{"formula": "Li2ZnSnSe4", "sg": "Pc", "case": "on the r2SCAN structure", "experiment": "band gap 2.0 eV (powder, diffuse reflectance)", "xc": "G0W0@HSE06", "calculated minimum direct band gap [eV]": 3.30}
{"formula": "alpha-aluminum oxide", "sg": "R-3c, #167", "case": "on the r2SCAN structure", "experiment": "band gap 8.7 eV (α, single crystal)", "xc": "QSGW", "calculated minimum direct band gap [eV]": 11.02}
{"formula": "orthorhombic Ba2BiInS5", "sg": "Cmc2_1, #36", "case": "on the r2SCAN+rVV10 structure", "xc": "evGW0", "calculated minimum direct band gap [eV]": 3.18}
{"formula": "monoclinic Na2In2GeS6", "sg": "Cc, #9", "experiment": "band gap 3.17 eV (powder, 298 K, UV-vis diffuse reflectance)", "xc": "HSE06+D3", "calculated minimum direct band gap [eV]": 3.38}
{"formula": "triclinic CsCuS6", "sg": "P-1, #2", "experiment": "band gap 2.2 eV", "xc": "HSE06+D3", "calculated minimum direct band gap [eV]": 2.10}
{"formula": "Tb4GaSbS9", "sg": "Aea2", "case": "on the r2SCAN structure", "experiment": "band gap 2.44 eV (orthorhombic)", "xc": "G0W0@r²SCAN", "remark": "4f levels left out", "calculated minimum direct band gap [eV]": 3.54}
{"formula": "orthorhombic Cs2Ba3(P2O7)2", "sg": "P2_12_12_1, #19", "xc": "HSE06", "calculated minimum direct band gap [eV]": 6.50}
{"formula": "alpha-MnMoO4", "sg": "C2/m", "xc": "HSE06+D3", "remark": "D3 may have made this false", "calculated minimum direct band gap [eV]": 3.59}
{"formula": "paraelectric antimony sulfide iodide", "experiment": "smallest direct gap 1.88 eV (paraelectric, along c, 298 K, E parallel to c, absorption edge)", "xc": "rVV10", "calculated minimum direct band gap [eV]": 1.53}
{"formula": "orthorhombic calcium tantalum oxynitride (CaTaO2N)", "sg": "Pmc2_1, #26", "experiment": "CaTaO2N (orthorhombic perovskite, Pnma): band gap 2.4 eV (powder, diffuse reflectance)", "xc": "r²SCAN0", "calculated minimum direct band gap [eV]": 3.78}
{"formula": "triclinic La4Cu6MnS10", "sg": "P-1, #2", "case": "on the r2SCAN structure", "xc": "PBE0", "calculated minimum direct band gap [eV]": 3.19}
{"formula": "tetragonal InPS4", "sg": "I-4, #82", "case": "on the r2SCAN structure", "experiment": "band gap 3.44 eV", "xc": "DD-r²SCANH with spin-orbit coupling", "calculated minimum direct band gap [eV]": 4.22}
{"formula": "hexagonal ferric selenite (Fe2(SeO3)3)", "sg": "P6_3/m, #176", "xc": "HSEsol", "calculated minimum direct band gap [eV]": 3.69}
{"formula": "Bi3O4Cl", "sg": "C2/c", "xc": "PBE0", "calculated minimum direct band gap [eV]": 4.39}
{"formula": "stibiocolumbite (NbSbO4)", "experiment": "band gap 3.1 eV (powder)", "xc": "HSE06, corrected for spin-orbit coupling", "calculated minimum direct band gap [eV]": 3.87}
{"formula": "Mn2SiO4", "sg": "Pnma", "xc": "r²SCANh", "calculated minimum direct band gap [eV]": 3.41}
{"formula": "antifluorite magnesium germanide", "sg": "Fm-3m, #225", "experiment": "smallest direct gap 1.64 eV", "xc": "PBEsol", "calculated minimum direct band gap [eV]": 1.04}
{"formula": "monoclinic phosphorus pentaselenide (P2Se5)", "sg": "P2_1/c, #14", "case": "on the r2SCAN+rVV10 structure", "xc": "TASK", "calculated minimum direct band gap [eV]": 1.69}
{"formula": "tetragonal silver aluminium telluride (AgAlTe2)", "sg": "I-42d, #122", "case": "on the r2SCAN+rVV10 structure", "experiment": "band gap 2.27 eV (300 K, room-temperature measurement quoted from Tell et al.)", "xc": "G0W0@r²SCAN, plus r²SCAN's shift by spin-orbit coupling", "calculated minimum direct band gap [eV]": 2.16}
{"formula": "La2O2(SO4)", "sg": "C2/c", "experiment": "band gap 5.3 eV (monoclinic)", "xc": "PBEsol", "calculated minimum direct band gap [eV]": 4.94}
{"formula": "Pb4Ga4GeS12", "sg": "P-421c", "experiment": "band gap 2.35 eV (optical spectrum)", "xc": "r²SCAN0", "calculated minimum direct band gap [eV]": 4.20}
{"formula": "orthorhombic bismuth niobate (BiNbO4)", "sg": "Pnna, #52", "experiment": "BiNbO4 (P-1): optical gap 3.36 eV (at an unstated temperature, by diffuse reflectance, on a polycrystal)", "xc": "HSE06+D3", "calculated minimum direct band gap [eV]": 4.45}
{"formula": "MgBr2", "sg": "P-3m1", "experiment": "band gap 8.2 eV", "xc": "revTPSS", "remark": "it relaxed far from the starting structure", "calculated minimum direct band gap [eV]": 5.05}
{"formula": "orthorhombic yttrium trifluoride", "sg": "Pnma, #62", "xc": "SCAN", "calculated minimum direct band gap [eV]": 8.71}